We ran r2SCAN meta-GGA on LaRhGe$_2$ (Cmcm) and found that its bulk modulus is 107 GPa.
When Li$_2$Cr$_2$O$_7$ (Fdd2) is calculated with r²SCAN+rVV10, the bulk modulus is 46 GPa.
When LiB28N28 (P-1) is calculated with r²SCAN+D4, the bulk modulus is 147 GPa.
When Zr$_4$AlPb$_2$N$_2$ (R3m) is calculated with r2SCAN meta-GGA, the bulk modulus is 64 GPa.
We ran GGA-PBEsol on InTi$_4$NbO$_4$Te$_2$ (P4/mmm) and found that its bulk modulus is 84 GPa.
When Sc$_5$Ti$_4$N$_7$ (C2/m) is calculated with r2SCAN meta-GGA, the bulk modulus is 193 GPa.
We ran r²SCAN+rVV10 on La3MgAlS7 (P63) and found that its bulk modulus is 64 GPa.
When NaMo$_2$O$_5$ (P$\bar{1}$) is calculated with r2SCAN meta-GGA, the bulk modulus is 118 GPa.
When CuMg14CdO16 (Pmmm) is calculated with r²SCAN+U, the bulk modulus is 166 GPa.
We ran r2SCAN meta-GGA on SrCaZr$_2$O$_6$ (R$\bar{3}$) and found that its bulk modulus is 129 GPa.
We ran r²SCAN+rVV10 on Mg$_3$Al$_4$As$_6$S$_8$Br$_2$ (P$\bar{3}$m1) and found that its bulk modulus is 33 GPa.
We ran r2SCAN meta-GGA on Ba$_2$Sc$_7$Hf$_2$In$_3$C$_3$O$_2$ (P4mm) and found that its bulk modulus is 60 GPa.
We ran r2SCAN meta-GGA on CuTi$_8$N$_4$S$_8$ (R$\bar{3}$m) and found that its bulk modulus is 97 GPa.
We ran r²SCAN+rVV10 on Sn(SO4)F2 (P21/c) and found that its bulk modulus is 33 GPa.
We ran r2SCAN meta-GGA on CsSc$_3$Th$_2$S$_6$ (P$\bar{3}$m1) and found that its bulk modulus is 83 GPa.
We ran r²SCAN+U on cubic BaFeO$_3$ (Pm$\bar{3}$m) and found that its bulk modulus is 149 GPa. Experiment gives it a bulk modulus of 120 GPa (powder X-ray diffraction in a diamond-anvil cell to 50 GPa).
We ran r²SCAN+rVV10 on CsRbWMo$_2$Tc$_3$Sb$_3$Se$_3$ (P2$_1$/m) and found that its bulk modulus is 33 GPa.
We ran r²SCAN+rVV10 on ScAlTeO$_6$ (P4$_2$nm) and found that its bulk modulus is 210 GPa.
We ran r2SCAN meta-GGA on Na$_3$B$_3$C$_{20}$ (Pm$\bar{3}$n) and found that its bulk modulus is 322 GPa.
We ran r2SCAN meta-GGA on M'-type LuTaO$_4$ and found that its bulk modulus is 135 GPa.
When HgBeO$_2$ (P$\bar{1}$) is calculated with r²SCAN+rVV10, the bulk modulus is 66 GPa.
When K$_4$Bi$_3$SbO$_{12}$ (R3) is calculated with r2SCAN meta-GGA, the bulk modulus is 70 GPa.
When Sc$_4$GeTe$_4$ (P2$_1$/m) is calculated with r²SCAN+rVV10, the bulk modulus is 44 GPa.
We ran r²SCAN+rVV10 on KLa$_3$Te$_4$ (R$\bar{3}$m) and found that its bulk modulus is 39 GPa.
We ran r2SCAN meta-GGA on Ag$_2$TeO$_3$ (P2$_1$/c) and found that its bulk modulus is 37 GPa.
We ran r2SCAN meta-GGA on Ca$_5$Bi$_2$O$_2$ (Imma) and found that its bulk modulus is 50 GPa.
When K$_2$MgZnAs$_2$ (Ibam) is calculated with r²SCAN+rVV10, the bulk modulus is 33 GPa.
We ran r2SCAN meta-GGA on Bi$_4$Ni$_6$O$_{19}$ (I23) and found that its bulk modulus is 149 GPa.
We ran r2SCAN meta-GGA on MnCo$_2$Si$_3$ (Cmmm) and found that its bulk modulus is 243 GPa.
We ran r²SCAN+rVV10 on K$_4$Na$_{14}$Ba$_9$O$_{18}$ (P$\bar{3}$m1) and found that its bulk modulus is 52 GPa.
We ran r²SCAN+rVV10 on MgAl$_2$GeAs$_4$ (I$\bar{4}$2m) and found that its bulk modulus is 69 GPa.
We ran r2SCAN meta-GGA on CaYGaGeO$_6$ (Pm) and found that its bulk modulus is 196 GPa.